Calculated properties

At the AM05 level, InB3Sb4 (#8) (remark: doubtful: it includes the strain energy of another functional's geometry) shows a ΔE_f of 0.47 eV/atom.
At the HSEsol level, PdAg2S2 (#36) shows an electron effective mass of 0.27 mₑ.
According to GGA-PBEsol, CaFr2Cl4 (#139) has an electron effective mass of 0.36 mₑ.
At the HSE level, ZnBeSe2 (#122) shows a theoretical energy band gap of 3.64 eV.
According to MS0, Co4Cu3Ge2 (#164) has a net magnetic moment μ of 0.53 μB per atom.
At the GGA-PBEsol level, KClF2 (#12) shows a crystal density of 2.107 g/cm3, a nearest-neighbor distance averaged over all atoms of 2.066 Å, a lattice parameter along the a axis of 7.539 Å, a b-axis length of 4.305 Å, a c-axis lattice parameter of 5.628 Å and a β (conventional cell) of 103.9 °.
At the GGA-PBEsol level, YP5 (#11) (+1.6% [010] uniaxial strain) shows an average volume per atom of 19.7 Å^3/atom.
According to GGA-PBEsol, PtCuScMg (#99) has a theoretical energy band gap of 0.00 eV.
According to HSE, ScSF (#62) has an average volume per atom of 16.2 Å^3/atom.
At the r²SCAN+D3(BJ)-ATM level, NbLaO4 (#216) shows an average volume per atom of 35.7 Å^3/atom. As measured, NbLaO4 (C2/c) has a volume of 13.95 Å³/atom (diffraction).
According to r²SCAN, Zn2Pt3W (#123) (remark: without LO-TO splitting) has an ω_max(Γ) of 205 cm⁻¹.
At the PET-OMAD-S (machine-learned potential) level, V2NbC2 (#166) shows a bulk elastic modulus of 231 GPa.
At the LDA level, NiGe (P213) (remark: doubtful: the average over energy may be far from the value at the Fermi level itself, and can even change the other way) shows an average DOS within approximately ±0.2 eV of the Fermi level of 0.387 states/eV per atom.
According to r²SCAN, HfTi2NbN4 (Pmm2) has a dimensionless electron–phonon coupling λ_el-ph of 0.720 and a conduction-electron mean free path at 300 K of 3.258 nm.
According to r²SCAN, Zr2Sc8CdMg (#139) ((110)-plane biaxial strain: +0.8%) has a lattice parameter along the a axis of 4.587 Å, a c-axis lattice parameter of 27.38 Å, a crystal density of 3.915 g/cm3, a nearest-neighbor distance averaged over all atoms of 3.179 Å, a minimum distance from Mg to its nearest neighbors of 3.146 Å and a distance from Mg to its farthest first-shell neighbor of 3.264 Å.
According to GGA-PBEsol, NbSrO2 (#12) (keeping the SrVO2 lattice) has a theoretical energy band gap of 0.00 eV.
At the HSE level, AgK5O2S (#123) shows a C33 of 63.54 GPa, a C44 of 7.74 GPa, a ν_VRH of 0.304, a polycrystalline P-wave velocity of 4.161 km s⁻¹, a v_t (polycrystal) of 2.209 km s⁻¹ and a Debye temperature Θ_D from the average sound velocity of 242.4 K.
According to r²SCAN, LiRbCl2 (#129) (+1.6% [001] uniaxial strain) has a mean strain normal to the load axis of -0.143 %.
According to MACE-MPA-0 (machine-learned potential), W2RhCo (I4/mmm) has an average volume per atom of 14.0 Å^3/atom.
At the AM05 level, Ca4SSe3 (#65) ((001)-plane biaxial strain: -3.6%) shows a theoretical minimum vertical band gap of 1.743 eV.
According to PBE0, stannite-type SnCdCu2S4 (+2.4% [001] uniaxial strain) has a theoretical energy band gap of 1.88 eV. Experimentally, unstrained SnCdCu2S4 (tetragonal, I-42m) has a band gap of 1.4 eV.
According to GGA-PBEsol, TiNb5 (#12) has an average DOS within approximately ±0.2 eV of the Fermi level of 1.565 states/eV per atom, a VRH shear modulus G of 26.72 GPa, a VRH-averaged elastic modulus E of 76.14 GPa, a ν_VRH of 0.424, a polycrystalline P-wave velocity of 4.986 km s⁻¹ and a v_t (polycrystal) of 1.807 km s⁻¹.
According to GGA-PBEsol, GaW2Si3 (#99) has an average volume per atom of 13.8 Å^3/atom.
At the rMS-RPBEl level, B19 PtTi (#51) shows an average DOS within approximately ±0.2 eV of the Fermi level of 0.869 states/eV per atom and an average v_F of 3.623 10⁵ m/s.